{"compound": "Ba1 Mn1 O1 P2 Ti1", "space_group": "Pmmm, orthorhombic", "system": "on the lattice of BaTiMnAs2O", "method": "DFT-HSE06", "magnetic moment per atom [μB/atom]": 0.79}
{"compound": "Ag1 Cu3 Ni1", "space_group": "R3m, rhombohedral", "method": "TASK", "magnetic moment per atom [μB/atom]": 0.10}
{"compound": "HfCo2In", "space_group": "Fm-3m", "method": "WC", "magnetic moment per atom [μB/atom]": 0.27}
{"compound": "Mn1 N1", "space_group": "I4/mmm, tetragonal", "method": "vdW-DF-cx", "magnetic moment per atom [μB/atom]": 0.00}
{"compound": "Cu2 Mn1 Se1 Sn1 Te3", "space_group": "Cm, monoclinic", "system": "on the lattice of MgCu2SnTe3Se", "method": "DFT-HSE06", "magnetic moment per atom [μB/atom]": 0.62}
{"compound": "Co2MnSn", "space_group": "Fm-3m", "method": "WC", "magnetic moment per atom [μB/atom]": 1.26, "experiment": "saturation moment per atom 1.27 μB (saturation magnetisation)"}
{"compound": "Ba2CrSbO6", "space_group": "C2/m", "system": "on the lattice of Sr2CrSbO6", "method": "DFT-r2SCAN", "magnetic moment per atom [μB/atom]": 0.30}
{"compound": "Sr2RuZnO6", "space_group": "C2/m", "method": "DFT-PBEsol", "magnetic moment per atom [μB/atom]": 0.20}